zinc-blende ZnS (space group F4̄3m, No. 216), neutral O interstitial (Oᵢ), 32-atom cell, S-rich
functional: SevenNet-0 (machine-learned potential)
energy of formation: 0.13 eV

WAl4 (space group P1), Cd substituting for Al (site 7 of 7), 1 in 24
functional: GGA-PBE
unit-cell edge length a: 5.272 Å
cell length b: 5.306 Å
unit-cell parameter c: 9.299 Å
⟨dNN⟩ (dopant site, 11-fold coordination): 2.848 Å
volume change per atom: 1.233 %

Al2 Ga1 In1 O6 (space group R3, No. 146)
functional: GGA-PBE
excess enthalpy over a mechanical mixture of R32 InAlO₃ and R32 GaAlO₃: 4.721 meV per atom

baddeleyite-type TaNO, (001)-oriented surface, 10.3 Å film
functional: GGA-PBEsol
conduction band minimum below the vacuum level: 5.15 eV

Ga4Al3Sb7 (space group Cm), Te substituting for Sb (site 1 of 7), 1 in 21
functional: r²SCAN
remark: doubtful
ΔE_sub: 0.37 eV

Ga1 In1 Se2 (space group P3m1, No. 156), atomically thin sheet, 4 layers
functional: optB86b-vdW
remark: doubtful
E_vac − E_VBM: 5.74 eV

Ge1 Se4 Sn1 (space group P2/m, No. 10), atomically thin sheet, 1 layer
functional: PBE+D3(BJ)
E_vac − E_VBM: 5.72 eV

Be1 Mg2 S2 Se1 (space group P3m1, No. 156), neutral Be vacancy (V_Be), 24-atom cell, from the pure elements
functional: r²SCAN
energy of formation: 4.02 eV

S3 Se1 Ta1 W1, Br incorporated on the Se sublattice (Br_Se) in a sheet, 25% Br
functional: LDA
remark: doubtful
workfunction: 5.57 eV

VO₂(R), (100)-oriented surface, 9.1 Å film
functional: LDA
specific surface energy: 0.92 J m-2

MoPt2-type VNi₂, (110)-oriented surface, 10.2 Å film
functional: optB86b-vdW
near-Fermi-level density of states (DOS, window half-width ≈ 0.2 eV): 0.918 states/eV per atom

C15 ZrMo₂ (space group Fd3̄m, No. 227)
functional: AM05
near-Fermi-level density of states (DOS, window half-width ≈ 0.4 eV): 0.634 states/eV per atom

C1 Hf2 N3 Zr2 (space group P3̄m1, No. 164), (112̄0)-oriented surface, 4.7 Å film
functional: LDA
workfunction: 3.24 eV

Ag1 Pt4 (space group P1̄, No. 2)
functional: GGA-PBEsol
mean atomic volume: 15.3 Å³/atom

orthorhombic LiGaS₂, (100)-oriented surface, 13.1 Å film
functional: GGA-PBEsol
E_vac − E_VBM: 6.07 eV

Ge2 Mg1 O6 Zn1 (space group R3, No. 146), neutral Ge vacancy (V_Ge) (site 1 of 2), 40-atom cell, from the pure elements
functional: SevenNet-0 (machine-learned potential)
energy of formation: 9.83 eV

Ga2NAs (space group P-4m2), neutral Ga vacancy, 32-atom cell, from the pure elements
functional: PBE+D3
remark: doubtful: it includes the strain energy of another functional's geometry
energy of formation: 1.22 eV

Ag2 Cl6 Re1 (space group R3̄, No. 148), atomically thin sheet, 2 layers
functional: vdW-DF-C09
largest local spin magnetic moment μ_spin: 2.103 μB

Cd1 Mg1 S1 Se1 (space group Cm, No. 8)
functional: PET-OMAD-S (machine-learned potential)
E_form: -0.95 eV per atom

Fe2 S1 Se1, atomically thin sheet
functional: GGA-PBE
remark: doubtful
mean distance to the closest neighbouring atom: 2.199 Å
vertical height h between the lowest and highest atoms: 2.805 Å
unit-cell edge length a: 5.138 Å
cell length b: 5.142 Å
average bond length from S to its 4 closest atoms: 2.163 Å
average bond length from Se to its 4 closest atoms: 2.309 Å

Al2 Ni1 (space group P3̄m1, No. 164), (112̄0)-oriented surface, 4.2 Å film
functional: PET-OMat-S (machine-learned potential)
specific surface energy: 1.42 J m-2

α-Sn (space group Fd3̄m, No. 227)
functional: GGA-PBE
mean atomic volume: 36.8 Å³/atom
measured: volume = 34.19 Å³/atom (diffraction)

zinc-blende AlAs (space group F4̄3m, No. 216), neutral As vacancy (V_As), 54-atom cell
functional: GGA-PBE
remark: doubtful: the moment doesn't fit the electron count, so bands are partly filled on this k-mesh
calculated largest gap near EF: 0.678 eV
calculated electronic gap between occupied and empty levels: 0.000 eV
measured: undoped AlAs (F-43m): band gap = 2.16 eV (approximate)

Al1 Ga2 Li3 S6 (space group C2, No. 5), atomically thin sheet, 1 layer
functional: PBE+D3(BJ)
E_form: -0.94 eV per atom